Calculated properties

Sn2ZrTiO6 in Fm-3m by r²SCAN -> density 5.990 g cm⁻³, ⟨dNN⟩ 2.145 Å, a-axis lattice constant 8.062 Å, average of the 12 shortest interatomic distances from the Sn site 2.851 Å
NaLaZr2O6 in I-42m, #121, +3% (001) biaxial strain by PBE -> volume 14 Å³/atom
LuGa3 in Pm-3m by PBEsol (remark: doubtful) -> avg. Fermi velocity vF 7.227 10⁵ m/s
LiBaCl3 in Pm-3m, #221 by SevenNet-0+D3(BJ) (machine-learned potential) -> bulk elastic modulus 39 GPa
BaSnN2C2S2Cl2 in Pm, #6, +0.8% (001) biaxial strain by PBEsol -> longest Sn–X distance (X = first-shell neighbor) 2.966 Å, relative change in the (001) interplanar spacing -1.180 %
AsI3 in R-3, +1.6% uniaxial strain along [1-100] by r2SCAN+D3(BJ) -> volume 39 Å³/atom; vs lab value: unstrained AsI3 (R-3): volume = 40.19 Å³/atom (diffraction)
orthorhombic plumbous fluoride by PBEsol -> a-axis lattice constant 6.397 Å, lattice parameter b 3.858 Å, c lattice constant 7.649 Å, density 8.627 g cm⁻³, ⟨dNN⟩ 2.423 Å; vs lab value: a = 6.44, b = 3.899, c = 7.651 Å (diffraction, on the paper's own axes), density = 8.44 g/cm³ (orthorhombic, 298 K)
TaMo3CN in Cm, #8 by r²SCAN -> volume 13 Å³/atom
NiIrCo in P3m1, #156, sheared by +3% between the [0001] and [11-20] axes by PBEsol (remark: doubtful) -> ⟨dNN⟩ 2.447 Å, shortest Ni–neighbor distance in the first coordination shell 2.403 Å, longest Ni–X distance (X = first-shell neighbor) 2.625 Å
GaAl2BN4 in Pmm2, at 2 GPa by rev-vdW-DF2 -> volume 13 Å³/atom
GeS, sheet, on the lattice of GeSe by r²SCAN -> electron affinity χ 3.5 eV
Bi3GaBr3 in Pm-3m, #221 by PBE -> Hill-averaged Poisson ratio 0.389
Li3Ag3Sn2 in Pmm2, #25, biaxially strained by +2% in the (001) plane, cell otherwise fixed by PBEsol -> N(E) within ~0.2 eV of EF 0.255 states/eV per atom, strain energy 5.271 meV per atom, mean in-plane normal stress in the tension-positive convention 2.570 GPa
carbon in Fd-3m, #227 by PBE -> volume 6 Å³/atom; vs lab value: volume = 5.67 Å³/atom (293 K, diffraction)
Pb2RuNbO6 in P4/mmm, #123, biaxially strained by +2% in the (001) plane, cell otherwise fixed by PBE -> N(E) within ~0.2 eV of EF 0.298 states/eV per atom, spin polarisation of the electronic states near the Fermi level -57.21 %, maximum local spin moment 0.864 μB, strain energy 12.13 meV per atom, mean in-plane normal stress in the tension-positive convention 7.362 GPa
GeSiO4 in C2, #5, -0.8% (001) biaxial strain by LDA -> volume 15 Å³/atom
Co2Ni3Cu2 in Cm, +1.6% uniaxial strain along [001], other dimensions held by PBEsol -> N(E) within ~0.2 eV of EF 1.132 states/eV per atom, spin polarisation of the electronic states near the Fermi level -68.52 %, maximum local spin moment 1.683 μB, strain energy 2.584 meV per atom, axial stress under uniaxial loading (tensile positive) 4.660 GPa
AlB3N4 in Imm2, #44 by LDA -> computed bandgap 3.0 eV
Cd6SSe2Te3 in Cm, #8, biaxially strained by -2.25% in the (001) plane, cell otherwise fixed by Stillinger-Weber (force field) -> strain energy 10.76 meV per atom, mean in-plane normal stress in the tension-positive convention -2.619 GPa
LiWRu2 in Fm-3m, #225 by PBE -> volume 14 Å³/atom
AlBNP in P-6m2, #187, under an applied pressure of 2 GPa by PBE+D3(BJ) -> a-axis lattice constant 3.150 Å, c lattice constant 6.504 Å, density 2.458 g cm⁻³, ⟨dNN⟩ 1.819 Å, shortest Al–neighbor distance in the first coordination shell 1.819 Å, longest Al–X distance (X = first-shell neighbor) 1.819 Å
Re2S3Se in P3m1 by r2SCAN+rVV10 -> N(E) within ~0.2 eV of EF 0.939 states/eV per atom
PbGeSi in P3m1, #156 by PBEsol -> volume 27 Å³/atom
HfTi3Si8 in Imm2 by MACE-MPA-0 (machine-learned potential) -> lowest optical-branch frequency at the BZ center (negative for an imaginary mode) 133.5 1/cm